Computed values

PBEsol gives AgSbF6 (R-3) (at 6 GPa) a cell volume per atom of 13.2 Å3/atom. Measurements on AgSbF6 (Ia-3) at ambient pressure find a volume of 14.70 Å³/atom (diffraction).

PBEsol+DMFT predicts that RuPdSi2 (Pmc21) has a max. long-lived d moment (PM state) of 0.037 μB, a maximum equal-time d-shell moment of 1.399 μB and a mass enhancement factor of 1.047.

r2SCAN gives TaNbCo4Al6 (I4/mmm) (on the lattice of TaNbRh4Al6) a softest optical mode frequency at q = 0 (negative if unstable) of 101.2 cm-1.

r2SCAN predicts that tetragonal CoIrW2 (I4/mmm, no. 139) has a cell parameter a of 3.810 Å, a c of 7.684 Å, a density ρ of 18.43 g cm⁻³ and a mean distance to the closest neighbouring atom of 2.694 Å.

EAM (force field) gives tetragonal PtTa (P4/nmm, no. 129) (under biaxial strain of +3% in the (100) plane) (remark: without LO-TO splitting) a highest Γ-point phonon frequency of 145 cm-1.

PET-OMAD-S (machine-learned potential) gives tetragonal Ca2Ga3Sr (P4/mmm, no. 123) a softest optical mode frequency at q = 0 (negative if unstable) of 66.64 cm-1.

LDA gives tetragonal CSi3 (P-4m2, no. 115) (under biaxial strain of +1.6% in the (001) plane) a DOS within ~0.2 eV of EF of 0.097 states/eV per atom.

HSE06 gives tetragonal CZr2 (P4_2/mnm, no. 136) a theoretical band-gap energy of 0.00 eV.

BEEF-vdW gives monoclinic ClCsKO2 (Cm, no. 8) a theoretical band-gap energy of 0.00 eV.

rVV10 gives trigonal Hf2S2Se4Sn (P3m1, no. 156) a cell volume per atom of 25.1 Å3/atom.

PBEsol predicts that rhombohedral BiFeNaO6Ti (R3, no. 146) has a magnetic moment per atom of 0.20 μB/atom.

r2SCAN predicts that trigonal Ag2GaO4Sb (P-3m1, no. 164) has a cell volume per atom of 14.1 Å3/atom.

r2SCAN+D3(BJ) predicts that CaAgSeI (R-3m) has a heat of formation of -1.41 eV/atom.

HSE06 predicts that trigonal Al3NiRu2 (P-3m1, no. 164) (7.5 GPa) has a theoretical band-gap energy of 0.00 eV.

r2SCAN predicts that tetragonal AgPd5Si (P4/mmm, no. 123) has a DOS within ~0.2 eV of EF of 0.367 states/eV per atom.

PET-OMAD-S (machine-learned potential) predicts that orthorhombic AsB4P2Sb (Pmm2, no. 25) (10 GPa) has an average lattice thermal conductivity at room temperature of 185.0 W m-1 K-1 and an isotropic average of the lattice thermal conductivity tensor at room temperature in the absence of isotopic disorder of 210.9 W m-1 K-1.

r2SCAN predicts that Ga5PAs4 (I-4m2) (+0.8% biaxial strain in the (001) plane) has a cell volume per atom of 22.4 Å3/atom.

PBEsol predicts that orthorhombic GeS2 (Fdd2, no. 43) (remark: without LO-TO splitting) has a highest Γ-point phonon frequency of 428 cm-1.

N12 predicts that rhombohedral Ga2In3P4Sb (R3m, no. 160) (under biaxial strain of +0.8% in the (0001) plane) (remark: without LO-TO splitting) has a highest Γ-point phonon frequency of 360 cm-1.

PET-OMAD-S+D3(BJ) (machine-learned potential) gives monoclinic Li2MgSe4Ti (P2/m, no. 10) a GH of 34.35 GPa, a Hill Young's modulus EH of 84.73 GPa, a Poisson's ratio (Hill) of 0.233, a longitudinal acoustic velocity (polycrystalline average) of 4.596 km s⁻¹, a transverse sound velocity vt of the polycrystalline aggregate of 2.711 km s⁻¹ and a θD from the mean sound velocity of 342.2 K.

PET-OMat-S (machine-learned potential) predicts that W3RhAl4 (Cmmm) has a bulk modulus B0 of 178 GPa.

PBEsol predicts that triclinic AlF6KSn (P1, no. 1) has a θD from the mean sound velocity of 256.4 K.

vdW-DF-cx predicts that V2Rh3 (Immm) (at 8 GPa) has a theoretical band-gap energy of 0.00 eV.

r2SCAN gives orthorhombic AuBi3Cu2Sr6 (Immm, no. 71) (keeping the Ca6Cu2AuBi3 lattice) (remark: without LO-TO splitting) a highest Γ-point phonon frequency of 164 cm-1.